Simulation summary

| Compound | Space group | System | Functional | Remark | Result | observed |
|---|---|---|---|---|---|---|
| LiNbPtZn | F-43m, No. 216 | - | LAK | - | computed smallest valence-to-conduction band gap at the same k-point 1.128 eV | - |
| Al4CO4 | Cmc21 | -1% uniaxial strain along [100] | HSE06+BSE | - | optical reflectance for 589 nm light 9.792 %; 589 nm refractive index 1.911 | unstrained Al4CO4 (orthorhombic): refractive index = 1.985 (at 589 nm, least principal value) |
| C2Fe3Ga | P6_3/mmc, No. 194 | - | HSE06 | - | density of electronic states g(E) within roughly 0.4 eV on either side of the Fermi level 0.253 states/eV per atom; electron spin polarization in an energy window around E_F 25.05 %; largest local magnetic moment (spin contribution) 2.405 Bohr magnetons | - |
| Ni2VPO7 | Cm | spins parallel | N12 | doubtful: the cell isn't fully relaxed | cell volume per atom 11 Å^3/atom | - |
| NbPt4S6Se4 | P3m1, No. 156 | +2.4% uniaxial strain along [11-20], other dimensions held | rev-vdW-DF2 | - | density of electronic states g(E) within roughly 0.4 eV on either side of the Fermi level 0.280 states/eV per atom; strain energy 5.613 meV atom⁻¹; uniaxial stress (tension positive) 3.886 GPa | - |
| FeAs3O7 | C2221 | - | PBEsol | not the ground state | ρ 5.414 g/cm^3; average distance from each atom to its closest neighbor 1.909 Å; a 7.118 Å; unit-cell edge length b 9.678 Å; lattice constant c 6.991 Å; As-site bond distance averaged over the first neighbor shell 2.183 Å | - |
| IrTe3Y4 | Cmmm, No. 65 | Imma order | OFR2 | doubtful: it includes the strain energy of another functional's geometry | formation energy from the elements -1.3 eV/atom | - |
| CoNi5Si6 | Pmm2, No. 25 | - | PBEsol | - | bulk elastic modulus 191 GPa | - |
| CoS3Sb | C2/m, No. 12 | - | r2SCAN+rVV10 | - | ρ 4.614 g/cm^3; average distance from each atom to its closest neighbor 2.315 Å; a 6.145 Å; unit-cell edge length b 10.57 Å; lattice constant c 6.428 Å; cell angle beta (conventional cell) 107.3 ° | - |
| Ir2Ni | P-3m1, No. 164 | - | r2SCAN | - | ρ 18.56 g/cm^3; average distance from each atom to its closest neighbor 2.570 Å; a 2.687 Å; lattice constant c 6.338 Å; average nearest-neighbor distance at the 12-coordinate Ir site 2.667 Å | - |
| NaGeBiTe3 | P3m1 | +1% uniaxial strain along [0001] | HSE06 | - | electron effective mass 0.18 m0 | - |
| MnAu5Sb | P4/mmm | - | r2SCAN | - | formation energy from the elements -0.1 eV/atom | - |
| Ca2CdTe3 | Immm, No. 71 | on the lattice of Ca2MgTe3 | RS-DDH | - | computed smallest valence-to-conduction band gap at the same k-point 1.984 eV | - |
| Mo4SnV | Cmmm, No. 65 | at 3 GPa | TASK | - | density of electronic states g(E) within roughly 0.2 eV on either side of the Fermi level 0.870 states/eV per atom | - |
| AgAs2AuK2Rb2 | Pm, No. 6 | - | HSE06 | - | formation energy from the elements -0.5 eV/atom | - |
| As4N3O6Rb | P6/mmm, No. 191 | - | HSE06+D3(BJ) | - | strong-absorption onset (α = 10 μm⁻¹) 4.965 eV; optical reflectance for 589 nm light 9.950 %; 589 nm refractive index 1.922; extinction coefficient k at 589 nm 0.000; 193 nm refractive index 2.273; extinction coefficient k at 193 nm 1.054 | - |
| GeSi5 | C222, No. 21 | +1.5% biaxial strain in the (001) plane | GFN1-xTB (tight binding) | - | cell volume per atom 23 Å^3/atom | - |
| MoCoSi | P4/nmm | - | revTPSS | doubtful: it includes the strain energy of another functional's geometry | formation energy from the elements -0.5 eV/atom | - |
| CoMn3Si2V2 | R3m, No. 160 | - | HSE12s | - | cell volume per atom 11 Å^3/atom | - |
| BaP6Pt | C2/m, No. 12 | - | PBEsol | - | Voigt–Reuss–Hill shear modulus 28.06 GPa; polycrystalline Young's modulus (Hill) 71.14 GPa; Poisson's ratio (Voigt–Reuss–Hill average) 0.268; longitudinal sound speed in the polycrystalline material 4.238 km/s; transverse acoustic velocity v_T in polycrystalline form 2.387 km/s; Debye temperature from elastic constants 282.8 K | - |
| BrCuLaNb2O7 | P4/mmm, No. 123 | - | PBEsol+SOC | - | density of electronic states g(E) within roughly 0.4 eV on either side of the Fermi level 0.190 states/eV per atom | - |
| NpFe2 | Fd-3m | - | PBEsol | - | formation energy from the elements 0.1 eV/atom | - |
| bismuth diselenide | C2/m, No. 12 | +0.75% biaxial strain in the (001) plane | PET-MAD-S 1.6+D3(BJ) (machine-learned potential) | - | strain energy 0.893 meV atom⁻¹; avg. in-plane stress (+ = tension) 0.672 GPa | - |
| CaIr2In2 | I4/mmm | +3% uniaxial strain along [001] | HSE06 | - | computed band-gap energy 0.0 eV | - |
| Br5IMoTl2 | I4mm, No. 107 | - | SevenNet-l3i5 (machine-learned potential) | without LO-TO splitting | highest phonon wavenumber at q = 0 (without LO–TO splitting) 223 cm^-1 | - |
| Ru8W | I4/mmm, No. 139 | - | r2SCAN-L | - | density of electronic states g(E) within roughly 0.2 eV on either side of the Fermi level 1.108 states/eV per atom | - |
| FeIr4Ru | P2/m, No. 10 | - | PBEsol | - | average nearest-neighbor distance at the 12-coordinate Fe site 2.645 Å | - |
| SrCuIn3 | I4mm | - | SevenNet-0 (machine-learned potential) | - | bulk elastic modulus 41 GPa | - |
| Mn3Pt | Pm-3m, No. 221 | spins 120° order | PBEsol | - | density of electronic states g(E) within roughly 0.2 eV on either side of the Fermi level 0.559 states/eV per atom; average electron speed at the Fermi level 3.194 10⁵ m/s; largest local magnetic moment (spin contribution) 2.484 Bohr magnetons | Mn3Pt (Pm-3m): ordered moment = 3 μB (for Mn, give or take 0.3, at 77 K, by neutron diffraction, on a powder) |
| AlBN2 | P-6m2 | - | GW (G0W0 from HSE06) | - | computed smallest valence-to-conduction band gap at the same k-point 4.712 eV | - |
| niobium(IV) oxide | C2/m, No. 12 | - | r2SCAN | - | cell volume per atom 14 Å^3/atom | NbO2 (I41/a): volume = 11.69 Å³/atom (diffraction) |
| Br4CsInK2 | I4/mmm, No. 139 | - | PBEsol | - | cell volume per atom 38 Å^3/atom | - |